[PBE] C1 Fe2 Ir1 Ta3 (Fd-3m): a-axis length = 11.48 Å
[PBEsol] Hf2 Pb1 S6 W2 (P4/mmm): average volume per atom = 19 Å3/atom
[PW91] In1 N6 Sc2 Y3 (P3m1), -1% biaxial strain parallel to (0001): calculated E_gap = 0.4 eV
[GW (G₀W₀@PBEsol)] ScInN2 (R-3m): calculated minimum vertical band gap = 3.354 eV
[PBE] MnCo4Ni3 (P-4m2), -2% uniaxial strain along [001] (remark: doubtful): near-E_F spin polarization = -47.60 %
[rVV10] Ge4 S1 Sn1 Te4 (R3m): formation energy from the elements = -0.2 eV/atom
[LDA] SbFeO3 (R3c) (remark: not the ground state; doubtful: it includes the strain energy of another functional's geometry): formation energy from the elements = -1.4 eV/atom
[PBEsol] Al8 Nb1 Ta3 (P3m1): average volume per atom = 15 Å3/atom
[PBE+D3(BJ)] Br2 Cl2 Nb1 (Cm): formation energy from the elements = -1.3 eV/atom
[PBEsol] InF3 (P-3m1): low-frequency dielectric constant = 10
[PBE] Cl2 S1 Sr2 (Ibam): calculated density = 2.722 g/cc, mean nearest-neighbour (NN) spacing = 2.884 Å, a-axis length = 7.730 Å, b = 10.88 Å, cell parameter along the c axis = 8.068 Å, mean distance d_avg of the 3 nearest atoms from the Cl site = 2.965 Å
[LDA] Bi1 Sc1 Se2 Te1 (R3m): electron effective mass m* = 0.51 m_e
[r²SCAN] Bi1 Ge1 Sb1 Te4 (I-4m2): average volume per atom = 33 Å3/atom
[rev-vdW-DF2] Ge (Ia-3), -3% biaxial strain in the (111) plane: average volume per atom = 22 Å3/atom; vs measured: unstrained Ge (Fd-3m): volume = 22.63 Å³/atom (diffraction)
[WC] Au1 Bi2 Mn2 Ni1 (R3m): total magnetic moment per atom = 1.5 μ_B/atom
[PBE+D3(BJ)] S5 Se3 W4 (Pm), -0.5% biaxial strain parallel to (001): average volume per atom = 18 Å3/atom
[LDA] B2 N1 Sb1 (P-6m2) (remark: doubtful: it relaxed to a cell whose proportions differ from the given one's by over 8%): formation energy from the elements = 1.6 eV/atom
[PBE] YNbO4 (yttrium niobate) (P2_1/c), -1.2% axial strain in the [001] direction: E_strain = 0.935 meV/atom, uniaxial stress (tension positive) = -1.721 GPa
[optB88-vdW] rock-salt scandium mononitride: average volume per atom = 11 Å3/atom; vs measured: volume = 10.94 Å³/atom (diffraction)
[r²SCAN] As3 Cl3 Cs4 (Cm), +2% biaxial strain parallel to (001): average volume per atom = 43 Å3/atom
[PBEsol] Ge3 Si3 Sr10 (F222), +1.5% biaxial strain parallel to (100): average volume per atom = 32 Å3/atom
[EAM (force field)] Pd1 Pt3 (Cmmm), -0.5% axial strain in the [100] direction: E_strain = 0.235 meV/atom, uniaxial stress (tension positive) = -0.976 GPa
[LDA] Sc2AlN3 (I4/mmm): average volume per atom = 10 Å3/atom
[rev-vdW-DF2] 2H-tungsten telluride (P6_3/mmc) (remark: doubtful): calculated density = 9.541 g/cc; vs measured: WTe2 (orthorhombic, Pmn21): density = 9.43 g/cm³ (298 K)
[LDA] Ga1 Ni2 (P6_3/mmc) (remark: doubtful: it includes the strain energy of another functional's geometry): formation energy from the elements = -0.4 eV/atom
[GFN1-xTB (tight binding)] WSeS (tungsten sulfoselenide) (P-6m2): average volume per atom = 18 Å3/atom
[MACE-MPA-0 (machine-learned potential)] Ba2 Hg1 O4 Zn1 (P4/mmm): arithmetic mean of the Voigt and Reuss shear moduli = 23.80 GPa, modulus of elasticity (Hill average) = 62.36 GPa, elastic stiffness constant C11 = 102.5 GPa, elastic stiffness constant C12 = 48.07 GPa, elastic stiffness constant C13 = 27.55 GPa, elastic stiffness constant C33 = 87.62 GPa
[PET-OMat-S (machine-learned potential)] Al1 In1 N5 Sc3 (Imm2), +1.5% biaxial strain parallel to (001): average volume per atom = 12 Å3/atom
[PBE] Ba2TiSnO6 (Pmm2): electron effective mass m* = 0.36 m_e
[PBEsol] Cd2 S1 Se1 (P-4m2): electron effective mass m* = 0.08 m_e
[PBE+U] Ba1 Cr1 Cu1 F7 (C2): formation energy from the elements = -3.1 eV/atom
[BLYP] S1 Se1 Ti1, free-standing 2D crystal, biaxial in-plane strain ε = -1.2%: electronic DOS in a window of about ±0.2 eV centered on the Fermi energy = 0.186 states/eV per atom, E_strain = 2.782 meV/atom, average in-plane stress (tensile positive) = -1.048 N/m